With DFT-PBE, we obtain for Cs2MnAuCl6 [I4/mmm] an average volume per atom of 31.8 Å3/atom.
In experiments on TlF (Pma2), the volume is 20.52 Å³/atom (diffraction). Calculations on TlF (thallous fluoride) [Cmcm] with DFT-PBE yield an average volume per atom of 31.8 Å3/atom.
With DFT (r2SCAN), we obtain for CoPd2Be2 [I4/mmm] a net magnetization of 0.13 μ_B/atom.
With DFT (r2SCAN), we obtain for cubic CsHgCl3 [Pm-3m] a net magnetization of 0.00 μ_B/atom.
Measurements on Cu2O(SO4) (C2/m) find a formation enthalpy of -223.8 kcal/mol (single crystal, 298 K). Calculations on dolerophanite (copper oxysulfate) with DFT (r2SCAN) yield a formation energy of -1.09 eV per atom.
Calculations on antiperovskite Sc3InB [Pm-3m] with DFT-PBE yield a net magnetization of 0.00 μ_B/atom.
Calculations on CaFeF6 [P-1] with r²SCAN+U yield a crystal density of 3.16 g/cm3 and a formation energy with respect to competing phases of 15 meV/atom.
In experiments on CoFe2O4 (Fd-3m), the density is 5.29 g/cm³ (inverse spinel, 298 K, X-ray density). Calculations on spinel cobalt ferrite with DFT-PBE yield a crystal density of 5.39 g/cm3, a formation energy with respect to competing phases of 71 meV/atom, a cohesive energy of 5.01 eV per atom and a total density of states (TDOS) at E_F of 0.88 per eV per atom.
With r²SCAN+U, we obtain for Tl3MnF5 [P6_3/mcm] a largest atom-resolved magnetic moment of 4.30 μ_B, a net magnetization of 0.00 T and a min(E_non-FM) − E_FM of -2 meV per magnetic atom.
As measured, Sn (I41/amd) has a cohesive energy of 3.14 eV per atom (0 K). As measured, Sn (white, tetragonal, I41/amd) has a density of 7.31 g/cm³ (298 K). Calculations on Sn [C2221] with DFT (r2SCAN) yield a crystal density of 5.41 g/cm3 and a cohesive energy of 3.21 eV per atom.
With r²SCAN+rVV10, we obtain for HgSc2Se4 [P-1] a compression modulus of 38 GPa.
Calculations on Al3CrO6 [R-3] with r²SCAN+U yield a G-modulus of 152 GPa and a Young's modulus of 379 GPa.
Calculations on NaMnVO4 [Cc] with r²SCAN+U yield a formation energy of -2.31 eV per atom.
Calculations on Na2CdSn [F-43m] with DFT (r2SCAN) yield a crystal density of 4.85 g/cm3, a formation energy with respect to competing phases of 28 meV/atom, a cohesive energy of 1.87 eV per atom and a total density of states (TDOS) at E_F of 0.03 per eV per atom.
Calculations on MnO(OH) (manganese(III) oxyhydroxide) [P2_1] with DFT (r2SCAN) yield a net magnetization of 0.00 μ_B/atom.
With r²SCAN+rVV10, we obtain for FeVF8 [C2/m] an average volume per atom of 14.4 Å3/atom.
Calculations on Na3PrS3 [R-3c] with DFT (r2SCAN) (remark: 4f moments left out) yield a net magnetization of 0.00 μ_B/atom.
With DFT (r2SCAN), we obtain for HfRh2Be [Fm-3m] a formation energy of -0.81 eV per atom.
With DFT (r2SCAN), we obtain for Pr2MoO6 [I4_1/acd] (remark: 4f moments left out) a net magnetization of 0.00 μ_B/atom.
Calculations on Pb2BiO4Cl [P4mm] with HSE06+D3 yield an average volume per atom of 16.1 Å3/atom.
Calculations on YAu9 [P4/m] with DFT (r2SCAN) yield a theoretical E_g of 0.00 eV.
Calculations on YOsB2 [Pnma] with DFT (r2SCAN) yield a crystal density of 10.03 g/cm3, a formation energy with respect to competing phases of -5 meV/atom, a cohesive energy of 6.78 eV per atom and a total density of states (TDOS) at E_F of 0.36 per eV per atom.
With DFT-PBE, we obtain for Zr2Nb3Sb3 [P6_3/mcm] a crystal density of 8.18 g/cm3, a formation energy with respect to competing phases of 276 meV/atom, a cohesive energy of 5.41 eV per atom and a total density of states (TDOS) at E_F of 0.89 per eV per atom.
With DFT-PBE, we obtain for SiBPO6 [Fdd2] a formation energy of -2.40 eV per atom.